Compound, Space group, Functional, Remark, Result, experiment
Cu3Ni, P4/mmm, r2SCAN meta-GGA, -, shear modulus 62.1 GPa; Young's modulus 167 GPa; Poisson ratio 0.35; density 9.30 g/cm³; hydrostatic bulk modulus 180 GPa; universal anisotropy index 1.9, -
Zn4IrMn, Cmcm, r2SCAN meta-GGA, -, field gradient Vzz (Mn) -8.32 ×10²¹ V/m²; field gradient's asymmetry (Mn) 0.17; quadrupole coupling size (Mn) 66.4 MHz; highest NQR line (Mn) 19.8 MHz, -
PdSnF6, R-3, r2SCAN meta-GGA, -, bulk modulus 26 GPa, -
SnCs3PSe7, P-1, r2SCAN+rVV10, -, bulk modulus 14 GPa, -
Fe2BaCsCl8, C2/m, r2SCAN+U+rVV10, -, magnetic moment 0.75 μB per atom, -
Mg3Pd4As, R-3m, r2SCAN meta-GGA, -, shear modulus 29.1 GPa; Young's modulus 80.5 GPa; Poisson ratio 0.38; density 7.63 g/cm³; hydrostatic bulk modulus 114 GPa; universal anisotropy index 3.7, -
thortveitite-type In2Si2O7, -, r2SCAN+SOC, -, valence spin splitting 0.00 meV; valence spin splitting coefficient α 0.00 eV Å; conduction spin splitting 0.00 meV; conduction spin splitting coefficient α 0.00 eV Å, -
Zn3AuSc4, P4/mmm, r2SCAN meta-GGA, "metallic, and in good metals electrons carry most of the heat", bulk over shear modulus 1.75; longitudinal sound speed 4.99 km/s; transverse sound speed 2.84 km/s; mean sound speed 3.16 km/s; Debye temperature 355 K; minimum lattice thermal conductivity 0.85 W/(m K), -
GaRuNi14, Amm2, r2SCAN meta-GGA, -, plasma frequency 3.86 eV; rms Fermi velocity 2.34 ×10⁵ m/s; resistivity times mean free path 9.85 ×10⁻¹⁶ Ω m²; lowest plasma frequency 3.37 eV; highest plasma frequency 4.38 eV; resistivity times mean free path along best axis 8.40 ×10⁻¹⁶ Ω m², -
Lu11Y5O24, P1, r2SCAN meta-GGA, -, gap slope with pressure 15.2 meV/GPa; calculated gap slope with log volume -2.41 eV; calculated least direct gap slope with log volume -2.41 eV; hydrostatic bulk modulus 159 GPa, -
Cu3Zr2, P4/nmm, r2SCAN meta-GGA, -, "electrons per atom (filled shells, Zr 4d) 3.3; band centre from the Fermi level (filled shells, Zr 4d) -2.07 eV; electrons per atom (filled shells, Cu 3d) 9.7; band centre from the Fermi level (filled shells, Cu 3d) -3.50 eV", -
Ir9NiW2, P4/mmm, r2SCAN meta-GGA, -, states at the Fermi level per eV per atom of its element (W 5d) 0.30; states at the Fermi level per eV per atom of its element (Ni 3d) 0.92; states at the Fermi level per eV per atom of its element (Ir 5d) 0.52, -
Cu3Ni2Sr, Cmcm, r2SCAN meta-GGA, -, permittivity at 633 nm (ε1) -3.2; permittivity at 633 nm (ε2) 16, -
SrSbAs, Cmm2, r2SCAN+rVV10, -, nearest neighbours (As–As) 2.53 Å; nearest neighbours (Sb–Sb) 2.90 Å; nearest neighbours (Sr–As) 3.29 Å, -
Sc3Ru2Sn, P4/mmm, r2SCAN meta-GGA, -, "electrons per atom (filled shells, Sc 3d) 1.8; band centre from the Fermi level (filled shells, Sc 3d) -2.07 eV; electrons per atom (filled shells, Ru 4d) 7.5; band centre from the Fermi level (filled shells, Ru 4d) -2.04 eV; electrons per atom (filled shells, Sn 5s) 1.4; band centre from the Fermi level (filled shells, Sn 5s) -8.03 eV", -
Zn6YCa2, P6/mmm, r2SCAN meta-GGA, -, mean Bader charge (Ca) 1.37 e; mean Bader charge (Y) 1.64 e; mean Bader charge (Zn) -0.73 e, -
KHgF3, Pm-3m, r2SCAN meta-GGA, -, volume 18.4 Å³ per atom, KHgF3 (Cmmm): volume 17.15 Å³/atom (diffraction)
LiAlS2, Pna21, r2SCAN meta-GGA, -, "electrons per atom (filled shells, Al 3p) 1.6; electrons per atom (filled shells, S 3p) 5.0; band centre from the valence band top (filled shells, S 3p) -1.52 eV", -
Pt2Nb3Ti4, P-3m1, r2SCAN meta-GGA, -, states at Fermi level with spin-orbit coupling 0.56 per eV per atom; cohesive energy with spin-orbit coupling 5.86 eV/atom, -
Ga4Pt4Ca3, I-43m, r2SCAN meta-GGA, -, states at Fermi level with spin-orbit coupling 0.28 per eV per atom, -
RhHf2As, P21/m, r2SCAN meta-GGA, -, reflectance (450 nm) 42 %; reflectance (550 nm) 45 %; reflectance (633 nm) 45 %; reflectance (650 nm) 45 %, -
Cu2Mg2Sr3As4, P-3m1, r2SCAN meta-GGA, -, gap slope with pressure -5.6 meV/GPa; calculated gap slope with log volume 0.32 eV; calculated least direct gap slope with log volume -4.93 eV; hydrostatic bulk modulus 57.6 GPa, -
BaNb2O11As2, R-3m, r2SCAN meta-GGA, -, "electrons per atom (filled shells, As 4p) 1.2; band centre from the valence band top (filled shells, As 4p) -4.57 eV; electrons per atom (filled shells, O 2p) 4.9; band centre from the valence band top (filled shells, O 2p) -2.29 eV", -
CoFe, Imma, r2SCAN meta-GGA, -, nearest neighbours (Fe–Co) 2.44 Å, -
Mg2BaCs3Br9, P-3m1, r2SCAN+rVV10, -, electron mass (in the ab plane) 0.34 m_e; electron mass (along c) 0.41 m_e, -
CrTi2B6, P6/mmm, r2SCAN meta-GGA, -, interband ε2 (3 eV) 13; interband ε2 (5 eV) 9.4, -
CoFeCa2B2, P-4m2, r2SCAN meta-GGA, -, mean spins with what they induce (Fe) 1.01 μB, -
Ir2Ti, C2/m, r2SCAN meta-GGA, -, interband ε2 (0.5 eV) 52; interband ε2 (0.75 eV) 45; interband ε2 (1 eV) 39; interband ε2 (1.25 eV) 38; interband ε2 (1.5 eV) 37; interband ε2 (2 eV) 34, -
Ta3SeI4Br3, P3m1, r2SCAN+rVV10, -, nearest neighbours (Ta–Se) 2.53 Å; nearest neighbours (Ta–Br) 2.56 Å; nearest neighbours (Ta–I) 2.89 Å, -
ZnRhSr6, Amm2, r2SCAN meta-GGA, -, mean Bader charge (Sr) 0.46 e; mean Bader charge (Rh) -1.92 e; mean Bader charge (Zn) -0.85 e, -
VHfSr2O6, C2/m, r2SCAN+U, -, calculated band gap 0.91 eV, -
Ho2SbO2, I4/mmm, r2SCAN meta-GGA, -, width of hyperbolic range 1.98 eV; mean interband ε2 from 800 to 2500 nm 0.32, -